Computed values

Calculations on TaPO (P21/c, No. 14) with TPSS yield a DOS near EF (about ±0.4 eV) of 0.371 states/eV per atom. With DFT (PBEsol), we obtain for AuNi3 (Imm2, No. 44) a d_max from Au to its first coordination shell of 2.667 angstrom. With DFT (r2SCAN), we obtain for ordered Ti0.5Zr0.5Si2 (Amm2, No. 38) (remark: doubtful: it includes the strain energy of another functional's geometry) a formation energy of -0.58 eV/atom. Calculations on KNbO3 (Pm-3m) with DFT (PBEsol) yield a density of 4.718 g/cc, a nearest-neighbor distance averaged over all atoms of 2.158 angstrom, an a-axis lattice constant of 3.987 angstrom and a d_min(Nb–any atom) of 1.993 angstrom. Measurements on KNbO3 (Pm-3m) find a density of 4.634 g/cm³ (cubic perovskite, calculated from crystal structure) and a = 4.007 Å (perovskite, single lattice constant given, cubic cell implied). Calculations on CuAlO2 (P3m1) with MACE-MPA-0 (machine-learned potential) yield a Voigt–Reuss–Hill shear modulus of 35.97 GPa, a VRH Young's modulus of 95.52 GPa, a c11 of 192.3 GPa, a c12 of 94.42 GPa, a c13 of 53.61 GPa and a c33 of 103.9 GPa. Calculations on InGa3O6 (Pc) with PBE0@PBE yield a computed band gap of 4.22 eV. Experiment gives In0.5Ga1.5O3 (alloy, monoclinic beta-Ga2O3 type (dominant), C2/m) a band gap of 4.55 eV (film). With GW (G₀W₀@PBEsol), we obtain for zinc-blende GaAs (F-43m) (-3% biaxial strain in the (001) plane, other dimensions held) a computed direct band gap of 1.290 eV. When unstrained GaAs (F-43m) is measured, the band gap is 1.42 eV (300 K). With LDA (VWN), we obtain for antiperovskite Fe3RhN (Pm-3m) (+1% biaxial strain in the (001) plane, other dimensions held) a net magnetization of 1.67 μ_B/atom. Measurements on unstrained Fe3RhN (Pm-3m) find a net moment of 1.66 μB/atom (from the saturation magnetisation).